1. Cu2HfZr3 (Cm): SevenNet-l3i5 (machine-learned potential) (remark: doubtful: it relaxed to a cell whose proportions differ from the given one's by over 8%) atomic volume 19.5 Å^3/atom
2. tetragonal CuP$_2$RbTi (P$\bar{4}$m2): PBEsol atomic volume 24.5 Å^3/atom
3. orthorhombic AlGa$_4$P$_5$ (Imm2): PBE atomic volume 20.9 Å^3/atom
4. orthorhombic NbO$_5$Ta (Pmc2$_1$): PET-OMat-S (machine-learned potential) atomic volume 12.8 Å^3/atom
5. B3P2Sb (I-4m2): PBEsol atomic volume 13.5 Å^3/atom
6. monoclinic As$_5$Ga$_2$In$_3$ (Cm): MACE-MPA-0 (machine-learned potential) atomic volume 27.4 Å^3/atom
7. cubic GeSi$_4$Sn$_3$ (P$\bar{4}$3m): PBEsol atomic volume 25.5 Å^3/atom
8. trigonal AlAsGaN (P3m1): PET-MAD-S 1.6 (machine-learned potential) atomic volume 16.1 Å^3/atom
9. monoclinic Ge$_4$MoV (P2$_1$/m): PET-OMat-S (machine-learned potential) atomic volume 15.8 Å^3/atom
10. rhombohedral BaPbS$_2$ (R$\bar{3}$m): PBEsol atomic volume 28.8 Å^3/atom
11. monoclinic LiNbO$_3$ (C2/m): PBEsol atomic volume 11.9 Å^3/atom [measured: LiNbO3 (R3c): volume = 10.55 Å³/atom (diffraction)]
12. monoclinic MnRhS$_4$ (P2$_1$/c): PET-OMat-S (machine-learned potential) atomic volume 14.3 Å^3/atom